Calculated properties

* monoclinic Nd$_{2}$Ti$_{2}$O$_{7}$ (P2$_{1}$, #4): HSE06 ε(0) 35.8; vs experiment: static permittivity 36.5 (ceramic, at 9.1 GHz)
* chalcopyrite-type ZnSiP$_{2}$: RPBE ε(0) 12.4; vs experiment: static permittivity 11.52 (average over crystal directions)
* stibiocolumbite (NbSbO$_{4}$): r2SCAN (remark: with the DFT code's ε∞) ε(0) 62.6
* Li2SO4·H2O (P21): PBE ε(0) 5.2; vs experiment: static permittivity 5.6 (298 K, component eps11)
* wurtzite ZnO (P6$_{3}$mc, #186): HSE06+D3 ε(0) 8.1; vs experiment: static permittivity 8.5 (wurtzite, averaged)
* hambergite (Be$_{2}$(BO$_{3}$)(OH)): B3LYP ε(0) 4.6
* SrGa$_{2}$O$_{4}$ (P2$_{1}$/c, #14): HSE06 ε(0) 10.1; vs experiment: static permittivity 9.2 (ceramic, microwave frequency, sintered at 1275 C)
* Li$_{2}$GeO$_{3}$ (Cmc2$_{1}$, #36): revPBE+D3 ε(0) 6.6; vs experiment: static permittivity 9.5 (single crystal, SAW substrate)
* zircon (ZrSiO$_{4}$): HSEsol ε(0) 11.6; vs experiment: static permittivity 12 (zircon, ceramic, approximate value)
* CaCuP$_{2}$O$_{7}$ (P2$_{1}$/c, #14): r²SCAN, with HSE06's ε∞ ε(0) 7.7; vs experiment: static permittivity 7.33 (ceramic, at microwave frequency)
* rutile SnO$_{2}$: r²SCAN+D3 ε(0) 11.1; vs experiment: static permittivity 9 (ceramic)
* NaCl-type BaO: r2SCAN ε(0) 59.3; vs experiment: static permittivity 34 (at 248 and 333 K, 600 MHz)
* cubic perovskite RbCoF$_{3}$: r²SCAN, with PBEsol+U's ε∞ ε(0) 6.5; vs experiment: static permittivity 6.32 (infrared reflectivity fit)
* LiFePO4 (Pnma): r²SCAN+D4, with HSE06's ε∞ ε(0) 8.1
* α-ZnMoO$_{4}$: revPBE+D3 (remark: D3 may have made this false) ε(0) 9.1; vs experiment: static permittivity 8.67 (ceramic, microwave frequency)
* orthorhombic LaGaO$_{3}$ (Pnma, #62): r²SCAN+D4 ε(0) 26.4; vs experiment: static permittivity 25 (distorted perovskite)